ZrV2C2 [Immm, no. 71] by DFT-PBEsol => phonon-limited resistivity at 300 K 15 μΩ cm
SrPt3P [P4mm, no. 99] by OFR2 => density of states within about 0.2 eV of the Fermi level 0.576 states/eV per atom
RbAgZnSe2 [Cmme, no. 67] by PET-MAD-S 1.6 (machine-learned potential) => volume 28 Å³ per atom
ordered Cd0.25Hg0.75S0.75Te0.25 [Pmn21, no. 31] by PET-OMat-S (machine-learned potential) => transverse speed of sound in a polycrystal 1.479 km/s, elastic Debye temperature 161.1 K
NbRu2Ga [Fm-3m], on the lattice of VRu2Ga by DFT-PBEsol => computed band gap 0.0 eV
ordered Hg0.5Cd0.25Zn0.25O [I-42m, no. 121] by PBE0 => volume 16 Å³ per atom
PtAg3 [Pm-3m, no. 221], [111] axis strained uniaxially by +1% by PET-OMAD-S (machine-learned potential) => volume 16 Å³ per atom
ordered In0.6Al0.4Sb0.2As0.8 [R3m, no. 160] by DFT-r2SCAN (remark: without LO-TO splitting) => highest zone-center phonon 361 cm⁻¹
ilmenite nickel titanium trioxide [R-3, no. 148], [1-100] axis strained uniaxially by +4.5% by rigid-ion Morse (force field) (remark: not the ground state) => volume 11 Å³ per atom; vs experiment: unstrained NiTiO3 (R-3): volume 10.08 Å³/atom (diffraction)
TiPtSSe3 [P3m1, no. 156] by DFT-r2SCAN => density of states within about 0.2 eV of the Fermi level 0.150 states/eV per atom
Rh2CdCu3 [Cmmm, no. 65] by DFT-PBEsol => density of states within about 0.2 eV of the Fermi level 1.003 states/eV per atom, shear modulus (Hill average) 61.30 GPa, Young's modulus (Hill average) 165.1 GPa, Poisson's ratio (Hill average) 0.347, longitudinal speed of sound in a polycrystal 4.971 km/s, transverse speed of sound in a polycrystal 2.408 km/s
Sr8PtAu [C2/m, no. 12] by DFT-PBEsol => computed band gap 0.0 eV